First-principles data

crystal, space group, theory, volume per atom [Å³/atom], observed
ScNbSe4 (scandium niobium selenide), P1, r2SCAN+rVV10, 23.9, -
MgZn2CoTe4 (magnesium zinc cobalt telluride), I-42m, r2SCAN, 29.4, -
NaNbN2 (sodium niobium nitride), R-3m, HSE06, 11.8, -
V2MoO8 (vanadium molybdenum oxide), C2/m, r2SCAN+rVV10, 12.4, V2MoO8 (Cmm2): volume = 13.18 Å³/atom (diffraction)